First-principles data

formula & space group & theory & remark & result & observed \\
\hline
Fe3P & No. 82 & OFR2 & - & lattice parameter a 9.003 Å; unit-cell parameter c 4.312 Å & a = 9.1, c = 4.45 Å (tetragonal) \\
In4Se3 & No. 58 & revTPSS & - & lattice parameter a 12.281 Å; unit cell dimension b 15.044 Å; unit-cell parameter c 4.136 Å & a = 15.297, b = 12.308, c = 4.081 Å (orthorhombic layered, X-ray diffraction, on the paper's own axes) \\
delta-Er2S3 & No. 11 & rev-vdW-DF2 & - & lattice parameter a 10.057 Å; unit cell dimension b 3.952 Å; unit-cell parameter c 17.422 Å; lattice parameter β 98.67 ° & - \\
Cs2Hg6S7 & No. 102 & revTPSS & - & lattice parameter a 14.136 Å; unit-cell parameter c 4.219 Å & a = 14.063, c = 4.189 Å (215 K, diffraction) \\
Cs2HgSn3Se8 & No. 19 & RPBE & it relaxed far from the starting structure & lattice parameter a 8.398 Å; unit cell dimension b 15.069 Å; unit-cell parameter c 19.535 Å & a = 7.92, b = 12.666, c = 18.538 Å (293 K, diffraction, on the paper's own axes) \\
L12 NbRh3 & - & LDA & - & lattice parameter a 3.820 Å & a = 3.857 Å (diffraction) \\
LiIn & No. 227 & GGA-PBEsol & - & lattice parameter a 6.779 Å & a = 6.789 Å (NaTl type) \\
LiCu3TiS4 & P-43m & PBE+D3 & - & lattice parameter a 5.405 Å & a = 5.506 Å (single crystal, 293 K, single-crystal X-ray diffraction) \\
L10 TiRh & - & r2SCANh & - & lattice parameter a 2.945 Å; unit-cell parameter c 6.818 Å & a = 4.173 Å (CuAu type) \\
montebrasite (LiAl(PO4)(OH)) & - & HSEsol & - & lattice parameter a 4.996 Å; unit cell dimension b 5.163 Å; unit-cell parameter c 6.992 Å; α 106.48 °; lattice parameter β 109.25 °; unit-cell parameter γ 98.04 ° & a = 5.18, b = 7.15, c = 5.04 Å (triclinic montebrasite, structure determination from earlier work, on the paper's own axes) \\
chalcopyrite CuInTe2 & - & GGA-PBEsol & - & lattice parameter a 6.179 Å; unit-cell parameter c 12.389 Å & a = 6.18, c = 12.39 Å (polycrystal, 300 K, X-ray diffraction) \\
Ni3V2O8 & Cmce & LDA & - & lattice parameter a 5.724 Å; unit cell dimension b 11.188 Å; unit-cell parameter c 8.006 Å & a = 5.906, b = 11.38, c = 8.24 Å (diffraction, on the paper's own axes) \\
Nb2CAs MAX phase & No. 194 & r2SCAN+D4 & - & lattice parameter a 3.335 Å; unit-cell parameter c 11.864 Å & a = 3.31, c = 11.9 Å (MAX phase) \\
Ba3V2O8 & R-3m & RPBE & - & lattice parameter a 5.960 Å; unit-cell parameter c 21.672 Å & a = 5.781, c = 21.289 Å (powder X-ray diffraction) \\
orthorhombic PdGe & - & LDA & - & lattice parameter a 5.684 Å; unit cell dimension b 3.534 Å; unit-cell parameter c 6.146 Å & a = 5.782, b = 3.481, c = 6.259 Å (diffraction, on the paper's own axes) \\
cubic Laves phase GdAl2 & - & r2SCAN+D3 & - & lattice parameter a 7.840 Å & a = 7.9 Å (Cu2Mg type) \\
ScNi2 & No. 227 & GGA-PBEsol & - & lattice parameter a 6.811 Å & a = 6.926 Å (C15 Cu2Mg type) \\
WTe2 & No. 31 & rev-vdW-DF2 & - & lattice parameter a 3.501 Å; unit cell dimension b 6.287 Å; unit-cell parameter c 14.206 Å & a = 3.496, b = 6.282, c = 14.073 Å (orthorhombic Td, earlier experimental lattice parameter, on the paper's own axes) \\
β-Mo2N & - & HSE & - & lattice parameter a 4.206 Å; unit-cell parameter c 7.953 Å & a = 4.204 Å (β, tetragonal) \\
Fe3Al & Fm-3m & B3LYP & - & lattice parameter a 5.901 Å & a = 5.791 Å \\
GdIr2 & Fd-3m & PBE0 & - & lattice parameter a 7.552 Å & a = 7.55 Å (C15 Cu2Mg type) \\
MnPS3 & No. 12 & optB86b-vdW & - & lattice parameter a 6.005 Å; unit cell dimension b 10.413 Å; unit-cell parameter c 6.726 Å; lattice parameter β 107.12 ° & a = 6.077, b = 10.524, c = 6.796 Å (on the paper's own axes) \\
Sr2ZnSn2OS6 & P-421m & r2SCANh & - & lattice parameter a 9.688 Å; unit-cell parameter c 6.365 Å & a = 9.664, c = 6.33 Å (tetragonal) \\
filled skutterudite CeOs4P12 & - & BEEF-vdW & - & lattice parameter a 8.123 Å & a = 8.075 Å (skutterudite) \\
PdH & Fm-3m & r2SCAN0 & - & lattice parameter a 4.077 Å & a = 4.085 Å (fcc) \\
CeSi & No. 62 & PBE+D3 & - & lattice parameter a 8.100 Å; unit cell dimension b 3.829 Å; unit-cell parameter c 5.761 Å & a = 8.3, b = 3.955, c = 5.952 Å (diffraction, on the paper's own axes) \\
rock-salt ZrC & Fm-3m & r2SCAN+rVV10 & - & lattice parameter a 4.703 Å & a = 4.694 Å \\
isoferroplatinum (FePt3) & - & revPBE+D3 & - & lattice parameter a 3.847 Å & a = 3.866 Å (X-ray powder diffraction) \\
C40 CrSi2 & No. 180 & revTPSS & - & lattice parameter a 4.363 Å; unit-cell parameter c 6.309 Å & a = 4.431, c = 6.364 Å (single crystal, XRD) \\
LiLuF4 & No. 88 & revPBE & - & lattice parameter a 5.261 Å; unit-cell parameter c 10.772 Å & a = 5.132, c = 10.59 Å (scheelite type) \\
rock-salt CrN & No. 225 & r²SCAN & - & lattice parameter a 4.142 Å & a = 4.14 Å (X-ray diffraction) \\
LiClO4 & No. 62 & GGA-PBE & - & lattice parameter a 8.771 Å; unit cell dimension b 7.053 Å; unit-cell parameter c 4.960 Å & a = 8.657, b = 6.913, c = 4.832 Å (diffraction, on the paper's own axes) \\